First-principles data

Compound & Space group & System & Functional & Remark & Result & measured \\
\hline
BaSrTi$_{2}$O$_{6}$ (BST 50/50) & Amm2 & - & PBE & - & length of lattice vector a 7.918 Å; unit cell dimension b 5.692 Å; length of lattice vector c 5.727 Å & - \\
Zn2HfSnO6 & P21/c & (010) surface, 5.4 Å film & PBEsol & - & surface energy per unit area 1.17 J m-2 & - \\
In$_{4}$Sb$_{3}$P & P-43m & - & PBE & - & cell volume per atom 33.8 Å³/atom & - \\
LaY$_{5}$Al$_{2}$O$_{12}$ & Cm & - & r²SCAN & - & cell volume per atom 13.4 Å³/atom & - \\
BiSb$_{3}$Se$_{4}$Te$_{2}$ & Pm & - & r2SCAN+D3(BJ) & - & hole eff. mass (directional harmonic avg.) 0.313 m_e & - \\
half-Heusler TiPtGe & F-43m & In substituting for Ge, 1 in 8 & PBE & doubtful & M$_{tot}$ per cell 0.395 Bohr magnetons; highest spin moment of any atom 0.067 Bohr magnetons & - \\
YScNb$_{2}$O$_{8}$ & P2 & - & PBEsol & - & m$_{e}$* 2.13 m_e & - \\
CoFe (001) surface & Imma & 11.9 Å slab & LDA & - & net spin moment 2.17 μB/atom & - \\
In$_{2}$SeS & R3m & 2D form, N = 2 layers & PBE+D3(BJ) & doubtful & CBM depth below vacuum 4.86 eV & - \\
ZnSiN$_{2}$ (zinc silicon nitride) & P3m1 & neutral antisite N on the Si sublattice, 36-atom simulation cell, with respect to the elemental phases & PET-OMat-S (machine-learned potential) & - & formation energy 3.23 eV & - \\
ZrN & P63/mmc & - & PBEsol & - & cell volume per atom 11.8 Å³/atom & ZrN (Fm-3m): volume 11.99 Å³/atom (diffraction) \\
IrNiGeSi (110) surface & Pmm2 & 4.5 Å slab & r2SCAN+rVV10 & - & vacuum work function 5.05 eV & - \\
YSc$_{3}$In$_{2}$N$_{6}$ & Pmm2 & neutral antisite Sc on the In sublattice (site 2 of 2), 24-atom simulation cell, with respect to the elemental phases & PBE & doubtful: it includes the strain energy of another functional's geometry & formation energy -4.86 eV & - \\
InGa$_{4}$AlSb$_{6}$ & P3m1 & neutral missing Sb atom (site 1 of 6), 36-site supercell & PBE & doubtful & M$_{tot}$ per cell 0.033 Bohr magnetons; highest spin moment of any atom 0.002 Bohr magnetons & - \\
hcp cadmium metal (10-10) surface & P6$_{3}$/mmc & 5.1 Å slab & WC & doubtful: it includes the strain energy of another functional's geometry & surface energy per unit area 0.50 J m-2 & Cd (phase not stated): mean surface energy 0.67 J/m² (573 K) \\
TiTaNbC$_{3}$ & I4mm & - & PBE & - & N(E) within ~0.4 eV of E$_{F}$ 0.315 states/eV per atom & - \\
W$_{2}$Mo (100) surface & C2/m & 4.8 Å slab & PET-OMat-S (machine-learned potential) & - & surface energy per unit area 3.55 J m-2 & - \\
GaAl$_{4}$As$_{5}$ (100) surface & Imm2 & 4.1 Å slab & HSE06@PBE & - & valence band maximum below the vacuum level 5.99 eV & - \\
In$_{3}$GaTe$_{2}$Se$_{2}$ (100) surface & C2 & 4.1 Å slab & PET-MAD-S 1.6 (machine-learned potential) & - & surface energy per unit area 0.18 J m-2 & - \\
TiP-type hafnium monophosphide & P6$_{3}$/mmc & S substitutional on P (site 2 of 2), substituted fraction x = 1/16 & PBEsol & - & N(E) within ~0.4 eV of E$_{F}$ 0.283 states/eV per atom & - \\
YScIn2N4 & C2/m & - & PBEsol & - & G$_{Hill}$ 95.99 GPa; VRH Young's modulus 244.8 GPa; VRH Poisson's ratio 0.275; speed of sound (longitudinal, polycrystalline) 6.701 km s⁻¹; polycrystalline shear wave velocity 3.734 km s⁻¹ & - \\
ZrTiVN$_{3}$ & P3m1 & neutral missing N atom (next to 3 Ti and 3 V), 24-atom simulation cell, with respect to the elemental phases & TPSS & doubtful: it includes the strain energy of another functional's geometry & formation energy 1.82 eV & - \\
WMoGe$_{2}$Si$_{2}$ & Cmmm & neutral missing Ge atom, 36-site supercell & r2SCAN+D3(BJ) & - & N(E) within ~0.4 eV of E$_{F}$ 0.294 states/eV per atom & - \\
rock-salt lead(II) telluride & Fm-3m & - & MACE-MPA-0 (machine-learned potential) & - & max. Γ phonon freq. (computed cell) 67.22 1/cm & - \\
ScInN$_{2}$ (11-20) surface & R-3m & 8.1 Å slab & PBE & - & CBM depth below vacuum 3.66 eV & - \\
InGa$_{2}$Bi$_{3}$ (100) surface & I-4m2 & 7.0 Å slab & PBE & - & computed energy band gap 0.00 eV & - \\
ZrSnO$_{4}$ & I4$_{1}$/a & - & PBE0 & doubtful: it includes the strain energy of another functional's geometry & alloy formation enthalpy from the P42/nmc parent compounds ZrO$_{2}$ and SnO$_{2}$ -24.39 meV per atom & - \\
NaMgBO$_{3}$ & C2/c & neutral missing B atom, 36-atom simulation cell, with respect to the elemental phases & SevenNet-l3i5 (machine-learned potential) & - & formation energy 10.08 eV & - \\
Au$_{4}$In$_{4}$Sn$_{3}$Sb & Pm & - & optB88-vdW & doubtful: it includes the strain energy of another functional's geometry & E$_{f}$ -0.07 eV per atom & - \\
Mo$_{2}$S$_{3}$Se & Pmn2$_{1}$ & Fe substitutional on Mo (next to 6 S), 12.5% Fe doping & PBE+D3(BJ) & - & M$_{tot}$ per cell 1.997 Bohr magnetons; highest spin moment of any atom 1.788 Bohr magnetons & - \\
InGaSe$_{2}$ & - & neutral missing Ga atom in a sheet, 48-site supercell & HSE03 & - & computed widest band gap in the vicinity of the Fermi level 1.456 eV; highest spin moment of any atom 0.116 Bohr magnetons & - \\
InSn & P4/mmm & - & r²SCAN & doubtful: it includes the strain energy of another functional's geometry & alloy formation energy referenced to the I4/mmm phases of indium and tin 4.188 meV per atom & - \\